First-principles data

1. InGaAsSb (R3m, rhombohedral), +2% (0001) biaxial strain, out-of-plane dimension fixed: DFT-LDA density of states N(E) averaged over approximately EF ± 0.2 eV 0.107 states/eV per atom, elastic strain energy 7.859 meV per atom, mean in-plane normal stress in the tension-positive convention 2.246 GPa
2. ordered AlSe0.75S0.25 (P3m1, trigonal): PBE+D3(BJ) mean atomic volume 23.7 A^3/atom
3. fcc Ir (Fm-3m): CHGNet 0.3.0 (machine-learned potential) Voigt–Reuss–Hill shear modulus 76.31 GPa, Young's modulus (Voigt–Reuss–Hill average) 213.4 GPa, C11 432.3 GPa, C12 309.6 GPa, C44 88.30 GPa, polycrystalline Poisson's ratio ν (Hill average) 0.399; vs expt.: shear modulus 210 GPa (fcc), Young's modulus 527 GPa (dynamic), C11 580 GPa (single crystal, 300 K), C12 242 GPa (single crystal, 300 K), C44 256 GPa (single crystal, 300 K), Poisson's ratio 0.26 (fcc, 293 K)
4. YSc2InN4 (I-4m2, tetragonal), +2.25% (001) biaxial strain, out-of-plane dimension fixed: GGA-PBEsol mean NN distance 2.256 Å, shortest N–neighbor distance in the first coordination shell 2.208 Å, maximum first-shell bond length around nitrogen 2.413 Å